First-principles data

trigonal Ge5Si (space group P3m1, no. 156), B-for-Si substitution (site 2 of 2), substituted fraction x = 1/6 by r2SCAN -> theoretical widest gap near the Fermi level 0.247 eV, theoretical gap between filled and empty levels 0.000 eV
orthorhombic ordered Hf0.75Zr0.25O2 (space group Pmm2, no. 25) by PBE0 -> theoretical widest gap near the Fermi level 6.875 eV, theoretical gap between filled and empty levels 6.875 eV
hexagonal BN (space group P-6m2, no. 187), Si-for-B substitution (site 1 of 2), substituted fraction x = 1/18 by HSE06@PBE -> theoretical widest gap near the Fermi level 2.351 eV, theoretical gap between filled and empty levels 2.351 eV, net spin moment of the cell 1 μB, largest spin moment on one atom 0.270 μB [experimental value: undoped BN (P-6m2): optical gap 6.04 eV (deep-UV cryogenic micro-photoluminescence of the exciton)]
trigonal ordered In0.25Ga0.75Se (space group P3m1, no. 156) by PBE+D3 -> theoretical widest gap near the Fermi level 0.662 eV, theoretical gap between filled and empty levels 0.662 eV
Cd4ZnS3Se2 (space group R3m), Al substituting for Cd (site 2 of 4), 25% Al by PBEsol+U -> theoretical widest gap near the Fermi level 0.203 eV, theoretical gap between filled and empty levels 0.000 eV
monoclinic K6Si2O7 (space group P21/c, no. 14), neutral vacant O site (site 4 of 4), supercell of 30 atoms by HSE06 -> theoretical widest gap near the Fermi level 3.268 eV, theoretical gap between filled and empty levels 3.268 eV
B6N5P (space group R3), O substituting for N (site 2 of 3), 1 in 20 by HSE06@PBE -> theoretical widest gap near the Fermi level 2.966 eV, theoretical gap between filled and empty levels 1.942 eV, net spin moment of the cell 1 μB, largest spin moment on one atom 0.164 μB
monoclinic ordered AlP0.5As0.5 (space group Pm, no. 6) by PBE0@PBE -> theoretical widest gap near the Fermi level 2.679 eV, theoretical gap between filled and empty levels 2.679 eV
trigonal TiSiC2 (space group P3m1, no. 156), neutral antisite Ti on the Si sublattice (site 2 of 2), biaxial ε∥ = -1.5%, (0001) plane in the ordered lattice's basis, cell size 32 atoms by LDA -> theoretical widest gap near the Fermi level 0.998 eV, theoretical gap between filled and empty levels 0.998 eV
tetragonal ordered ZrGe0.5Si0.5O4 (space group P-4m2, no. 115) by PBE -> theoretical widest gap near the Fermi level 4.700 eV, theoretical gap between filled and empty levels 4.700 eV
hexagonal ZrSiC2 (space group P63mc, no. 186), Sc-for-Zr substitution, ε_biaxial = +1%, strain plane (0001) in the ordered-cell basis, Sc doping level 12.5% by B3LYP -> theoretical widest gap near the Fermi level 1.464 eV, theoretical gap between filled and empty levels 0.393 eV, largest spin moment on one atom 0.098 μB
CsGaS2-mC16 (space group C2/c) by PBE -> theoretical widest gap near the Fermi level 3.004 eV, theoretical gap between filled and empty levels 3.004 eV
hexagonal BP (space group P-6m2, no. 187) by HSEsol -> theoretical widest gap near the Fermi level 1.034 eV, theoretical gap between filled and empty levels 1.034 eV [experimental value: BP (F-43m): band gap 2.1 eV]
2H-MoS2 (space group P63/mmc, no. 194), neutral Li at an interstitial site, supercell of 24 atoms by LDA -> theoretical widest gap near the Fermi level 0.742 eV, theoretical gap between filled and empty levels 0.000 eV
triclinic ordered AlTa0.5Nb0.5N2O (space group P1, no. 1), C-for-N substitution (site 2 of 4), 25% C doping by HSE06@PBE (remark: doubtful) -> theoretical widest gap near the Fermi level 2.145 eV
beta-Si3N4 (space group P63/m), C substituting for N (site 2 of 2), 6.25% C by HSE06@PBE -> theoretical widest gap near the Fermi level 3.214 eV, theoretical gap between filled and empty levels 1.895 eV, net spin moment of the cell 1 μB, largest spin moment on one atom 0.225 μB [experimental value: undoped Si3N4 (amorphous): band gap 5.0 eV (approximate value)]
trigonal GaAl2Sb3 (space group P3m1, no. 156) by r2SCAN -> theoretical widest gap near the Fermi level 0.739 eV, theoretical gap between filled and empty levels 0.739 eV
tetragonal ordered Sn0.2Si0.8C (space group I-4m2, no. 119), N-for-C substitution (site 1 of 3), substituted fraction x = 1/25 by PBE -> theoretical widest gap near the Fermi level 1.063 eV, theoretical gap between filled and empty levels 0.000 eV
orthorhombic ordered Cd0.5Hg0.5Se0.5Te0.5 (space group Pmm2, no. 25), neutral vacant Se site, supercell of 32 atoms by PBEsol -> theoretical widest gap near the Fermi level 0.625 eV, theoretical gap between filled and empty levels 0.625 eV
rhombohedral ordered Al0.5In1.5O3 (space group R3, no. 146), neutral H at an interstitial site, supercell of 40 atoms by PBEsol -> theoretical widest gap near the Fermi level 1.401 eV, theoretical gap between filled and empty levels 0.000 eV
Sb4AsTe4Br, neutral vacant Te site (site 1 of 4) in a sheet, supercell of 20 atoms by r2SCAN -> theoretical widest gap near the Fermi level 0.295 eV, theoretical gap between filled and empty levels 0.295 eV
cubic diamond (C), neutral C interstitial, supercell of 32 atoms by PBEsol (remark: doubtful) -> theoretical widest gap near the Fermi level 0.894 eV [experimental value: undoped C (diamond, Fd-3m): band gap 5.5 eV (300 K)]
rhombohedral ordered Mg0.4Zn0.6S0.8Se0.2 (space group R3m, no. 160), neutral vacant Zn site (site 3 of 3), supercell of 40 atoms by vdW-DF2 (remark: doubtful: the moment doesn't fit the electron count, so bands are partly filled on this k-mesh) -> theoretical widest gap near the Fermi level 2.055 eV, theoretical gap between filled and empty levels 0.000 eV
trigonal CdZn2S3 (space group P3m1, no. 156), Ga-for-Cd substitution (site 2 of 2), substituted fraction x = 1/6 by revTPSS -> theoretical widest gap near the Fermi level 1.331 eV, theoretical gap between filled and empty levels 0.000 eV
monoclinic Ga6N5P (space group Cm, no. 8), neutral vacant Ga site (site 2 of 6), supercell of 24 atoms by LDA (remark: doubtful: the moment doesn't fit the electron count, so bands are partly filled on this k-mesh) -> theoretical widest gap near the Fermi level 0.440 eV, theoretical gap between filled and empty levels 0.000 eV
trigonal ordered WS0.25Se1.75 (space group P3m1, no. 156), neutral vacant Se site (site 6 of 7), supercell of 36 atoms by GFN1-xTB (tight binding) (remark: doubtful) -> theoretical widest gap near the Fermi level 0.551 eV
tetragonal CaPbB4C4 (space group I422, no. 97) by TASK -> theoretical widest gap near the Fermi level 0.790 eV, theoretical gap between filled and empty levels 0.790 eV
orthorhombic SiS2 (space group Ibam), neutral S-on-Si antisite, 36-atom cell by HSE06@PBE -> theoretical widest gap near the Fermi level 2.985 eV, theoretical gap between filled and empty levels 2.985 eV
monoclinic ordered Sb2Se1.25S1.75 (space group Pm, no. 6), neutral vacant Se site (site 3 of 5), supercell of 40 atoms by PBE0@PBE -> theoretical widest gap near the Fermi level 2.027 eV, theoretical gap between filled and empty levels 2.027 eV
Mg4Zn3O7 (space group C2/m) by HSE03 -> theoretical widest gap near the Fermi level 3.857 eV, theoretical gap between filled and empty levels 3.857 eV
monoclinic ordered Ga0.2Al0.8Sb (space group Cm, no. 8), Ge-for-Sb substitution (next to 2 Al and 2 Ga), substituted fraction x = 1/15 by PBEsol+D3(BJ) -> theoretical widest gap near the Fermi level 1.015 eV, theoretical gap between filled and empty levels 0.000 eV [experimental value: Ga0.2Al0.8Sb (alloy, F-43m): band gap 1.49 eV (300 K, cast ingot, p-type 8.6e17 to 2.8e18 cm-3, optical)]
tetragonal ordered Ge2.5Si0.5N4 (space group I-4, no. 82), neutral O at an interstitial site, supercell of 28 atoms by HSE06 -> theoretical widest gap near the Fermi level 3.367 eV, theoretical gap between filled and empty levels 3.367 eV